Calculated properties

[DFT (r2SCAN)] Ti3PbN (space group Cmcm), (011) surface: surface energy = 1.58 J/m2
[linear response in r2SCAN] zirconium ruthenium oxide Zr3RuO (space group Pnma, No. 62): electron-phonon coupling λ = 0.70
[DFT (r2SCAN)] manganese boride Mn2B3 (space group Cmcm, No. 63): share of sunlight that a flat surface absorbs = 46 %, transmittance of daylight through a film 10 nm thick = 25 %, plasmonic quality −ε1/ε2 at 633 nm = 0.00, reflectance at 633 nm = 53 %, mean ε2 of the transitions between bands from 800 to 2500 nm = 32.2, mean absorption of a small sphere in water from 700 to 1350 nm = 5.1 μm² per μm³
[HSEsol] CuZn2GaTe4 (space group I-42m): calculated band gap = 1.74 eV
[DFT (r2SCAN)] ReO3-type aluminum fluoride: volume = 11.6 Å³/atom [experiment: AlF3 (R-3c): volume = 10.90 Å³/atom (diffraction)]
[DFT (r2SCAN)] silver zinc indium sulfide AgZn2InS4 (space group I-42m, No. 121): lattice thermal conductivity in its best direction at 300 K by the Boltzmann equation in r2SCAN = 3.88 W/(m K)
[Boltzmann equation in r2SCAN] Ca4GeO6 (space group R-3c, No. 167): share of the lattice thermal conductivity that is tunnelling between modes at 300 K by the Boltzmann equation in r2SCAN = 12.37 %, ratio of the best direction's lattice thermal conductivity to the worst's at 300 K by the Boltzmann equation in r2SCAN = 1.47, lattice thermal conductivity in its worst direction at 300 K by the Boltzmann equation in r2SCAN = 4.65 W/(m K), mean width of the phonons, as a share of their frequency, at 300 K by the Boltzmann equation in r2SCAN = 2.03 %, mean lattice thermal conductivity in r2SCAN at 300 K = 5.39 W/(m K)
[r2SCAN+rVV10] ZnAlPS (space group R3m, No. 160): bulk modulus = 85 GPa
[Boltzmann equation in r2SCAN+rVV10] Mg2CdZn2Se5 (space group Imm2): share of the lattice thermal conductivity that is tunnelling between modes at 300 K by the Boltzmann equation in r2SCAN = 2.17 %, ratio of the best direction's lattice thermal conductivity to the worst's at 300 K by the Boltzmann equation in r2SCAN = 1.63, lattice thermal conductivity in its worst direction at 300 K by the Boltzmann equation in r2SCAN = 4.89 W/(m K), mean width of the phonons, as a share of their frequency, at 300 K by the Boltzmann equation in r2SCAN = 1.15 %, mean lattice thermal conductivity at 300 K by the Boltzmann equation in r2SCAN = 6.47 W/(m K)
[DFT (r2SCAN)] barium neodymium gallium oxide BaNdGaO4 (space group I4mm, No. 107): volume = 13.8 Å³/atom [experiment: BaNdGaO4 (P212121): volume = 14.85 Å³/atom (diffraction)]
[r2SCAN, harmonic] calcium zinc fluoride CaZn2F6 (space group C2/m, No. 12), element: F: lowest optical phonon at Γ (negative if imaginary) by r2SCAN = 77 cm⁻¹, highest phonon at Γ without the LO shift by r2SCAN = 491 cm⁻¹, lowest phonon among the waves that double the cell (negative if imaginary) by r2SCAN = -52 cm⁻¹, most imaginary phonon (negative, or 0 if there is none) by r2SCAN = -52 cm⁻¹, top of the phonon spectrum by r2SCAN = 524 cm⁻¹
[r2SCAN+rVV10] K2PtCl6-type potassium hexahydridosilicate: bulk modulus = 22 GPa